According to r2SCAN, a Co₄IrPd₄(001) slab [No. 139] has an O adsorption energy (r2SCAN) of 1.21 eV.
At the HSE06 level, CaMgW₂O₈ [No. 12] shows a calculated E_g (direct) of 6.61 eV, a density of 5.12 g/cm³ and a formation energy with respect to competing phases of 35 meV per atom.
At the r2SCAN level, a LuF₃(101) slab [No. 62] shows a γ_surf of 0.65 J m-2.
At the r2SCAN level, MgFeGe₂ [No. 55] shows a maximum local moment m_max of 2.45 μB, a μ_0M_s of 0.00 T, a magnitude of the spin polarization at the Fermi level of 0.00 % and an energy of the lowest non-ferromagnetic order relative to the ferromagnetic state of -52 meV per magnetic atom.
At the r2SCAN level, Zr3GaC2 [P63/mmc] shows a magnetic moment of 0.00 Bohr magnetons per atom.
At the r2SCAN level, Sr₂₇OTe₂₆ [No. 225] (nonmagnetic calculation) shows a density of 4.75 g/cm³ and a crystal binding energy relative to isolated atoms of 4.08 eV atom⁻¹.
According to the study of a defect (r2SCAN+rVV10, against HSE06's band edges, with one trapped carrier's self-interaction removed), P_S in CdZn₂Be₂S₅ [No. 5] has an E_form (mid-gap Fermi level, growth conditions favoring the defect) of 0.74 eV.
At the r2SCAN level, MnO [P63/mmc] shows a magnetic moment of 0.00 Bohr magnetons per atom.
At the r2SCAN level, Zr₄C₃N [No. 166] shows a shear modulus of 181 GPa and an elastic modulus of 433 GPa.
According to derived from HSE06, and from the study of self-trapping (r2SCAN, with the carrier's self-interaction removed), with any spin-orbit correction, orthorhombic Y₂TiO₅ [No. 62] has a calculated separation of the self-trapped hole level from the CBM (any SOC correction included in the gap) of 3.34 eV.
At the r2SCAN+U level, Ni₃₁GeO₃₂ [No. 221] shows a density of 6.73 g/cm³ and a formation energy with respect to competing phases of 54 meV per atom.
According to r2SCAN, ZnZrF₆ [No. 148] has a calculated band gap of 6.63 eV.
According to r2SCAN, TaMoO₄ [No. 109] has an average volume per atom of 11.9 Å3/atom.
At the HSE06 level, SiC₂H₄F₄ [No. 2] shows a calculated band gap of 6.48 eV.
At the r2SCAN+U+rVV10 level, CuNO₃ [No. 9] shows a formation energy per atom of -0.38 eV atom⁻¹.
According to GW (G0W0@r2SCAN), Y₂CdS₄ thiospinel (start: r²SCAN) has a calculated band gap of 2.70 eV.
According to r2SCAN+rVV10, Nd₄Te₃ [No. 220] has an average volume per atom of 29.5 Å3/atom.
In the lab, MnF2 (P42/mnm) shows a volume of 13.11 Å³/atom (diffraction). According to r2SCAN+U, MnF₂ [No. 61] has an average volume per atom of 11.8 Å3/atom.
At the r2SCAN level, CrCo₆Be₅ [No. 65] shows a density of 7.02 g/cm³, a formation energy with respect to competing phases of 15 meV per atom, a crystal binding energy relative to isolated atoms of 4.38 eV atom⁻¹ and a density of states at the Fermi energy of 0.29 per eV per atom.
At the r2SCAN level, a MgSO₄(100) slab [No. 141] shows a γ_surf of 0.37 J m-2.
At the r2SCAN level, a La₃YSi₄O₁₃(1-10) slab [No. 2] shows a γ_surf of 1.08 J m-2.
According to r2SCAN, Zr₂MoCN₂ [No. 139] has a magnetic moment of 0.00 Bohr magnetons per atom.
At the r2SCAN level, the (11-20) surface of Y6Pt7Cu [R-3] shows a γ_surf of 1.24 J m-2.
At the HSE06 level, AlPoI [No. 14] shows a calculated E_g (direct) of 2.89 eV.
At the r2SCAN level, NdGaN₂ [No. 122] shows an average volume per atom of 14.1 Å3/atom.
At the r2SCAN level, Zn23Cr7TiSnN32 [Cm] shows a bulk elastic modulus of 164 GPa.
According to r2SCAN, RbV₄O₁₀ [No. 63] has a bulk elastic modulus of 67 GPa.
According to HSE06, BeCrO₄ [No. 82] has a calculated band gap of 4.09 eV.
At the r2SCAN level, Ti₂Os₃Si [No. 194] shows a formation energy per atom of -0.40 eV atom⁻¹.
According to HSE06, LiNb₆O₁₂ [No. 1] has a calculated band gap of 0.00 eV.
According to HSE06, ordered BaTe₀.₅S₀.₅ [No. 166] has a calculated band gap of 2.35 eV.
According to r2SCAN, LiCoAl₂ [No. 225] has a formation energy per atom of -0.31 eV atom⁻¹.